First-principles data

formula; symmetry; system; observed; theory; result
InGe2I4Cl; Fmm2, No. 42; -; -; r2SCAN+rVV10; "density 4.84 g/cm³; energy above competing phases 144 meV/atom; cohesive energy 2.66 eV/atom"
Mg2Co3O6; C2/m; -; -; r²SCAN; "largest atomic moment 2.38 μB; magnetisation 0.00 T; lead of parallel spins over the best other order -39 meV per magnetic atom"
cobalt(IV) fluoride; P2_1/c, No. 14; -; -; r2SCAN+U; formation energy -1.69 eV/atom
LiV2O5; Cmcm; -; -; r2SCAN+U; calculated band gap 0.43 eV
BaCaSiO4; P3; -; -; HSE06; calculated band gap 6.34 eV
YNi3B; Imma, No. 74; -; -; r²SCAN; formation energy -0.46 eV/atom
Pa3USb5; P6_3/mcm, No. 193; -; -; r2SCAN+rVV10; net magnetic moment 0.83 μB/atom
HgB2O3F; R-3, No. 148; -; -; r2SCAN+rVV10; bulk modulus 56 GPa
FeCr4S8; F-43m, No. 216; -; -; r²SCAN; volume 18.4 Å³/atom
BaPb2F6; P-62c; -; -; HSEsol; volume 15.8 Å³/atom
LiBeMoO3; P6_3mc, No. 186; -; -; r2SCAN+U; net magnetic moment 0.00 μB/atom
NiAlF6; P-1, No. 2; -; -; r2SCAN+U; formation energy -2.81 eV/atom
Li2BO; P-3m1, No. 164; -; -; PBE; formation energy -1.12 eV/atom
antiperovskite Ca3PbO; Pm-3m, No. 221; -; volume = 22.77 Å³/atom (diffraction); PBE; volume 23.1 Å³/atom
stannous bromide; Pnma, No. 62; -; formation enthalpy = -259 kJ/mol; vdW-DF-cx; formation energy -0.77 eV/atom
PdGa2; Fm-3m; -; -; r²SCAN; formation energy -0.44 eV/atom
Ge4Te2SeS; P1, No. 1; -; -; PBE; volume 25.5 Å³/atom
Ca3Ru2Ga2Si4; Immm, No. 71; -; -; r²SCAN; "shear modulus 58 GPa; Young's modulus 145 GPa"
AuTeI; P2_1/c, No. 14; -; optical gap = 0.9 eV (approximate value, spectral reflectance); HSE06; calculated band gap 1.39 eV
sodium metaborate; P2_1/c, No. 14; -; -; r2SCAN+rVV10; calculated band gap 5.75 eV
RbCoO2; I-42d; -; -; HSE06; "largest atomic moment 2.83 μB; magnetisation 0.00 T; lead of parallel spins over the best other order -301 meV per magnetic atom"
TiWP2; P6_3/mmc, No. 194; -; -; r²SCAN; "density 8.26 g/cm³; energy above competing phases -6 meV/atom; cohesive energy 5.73 eV/atom; states at Fermi level 0.43 per eV per atom"
cadmium germanium diphosphide; Pna2_1, No. 33; gap: HSE06, wavelength: 589, thickness: 500; "CdGeP2 (I-42d): size of the birefringence = 0.0135 (at 2100 nm, optically positive, prism); CdGeP2 (chalcopyrite, I-42d): refractive index = 3.15 (at 10600 nm)"; an independent-particle absorption spectrum (r2SCAN+D4, shifted to HSE06's gap); "calculated height of the onset of absorption above the band gap 0.19 eV; spread of the onset of absorption between polarisations 0.19 eV; absorption coefficient at 589 nm 1.41 per μm; limiting solar efficiency of a film 500 nm thick 20.3 %; refractive index at 589 nm 3.64; birefringence at 589 nm 0.098"
Li2SrSnS4; I-42m, No. 121; -; band gap = 3.1 eV (powder, optical absorption edge); HSE06; calculated band gap 3.64 eV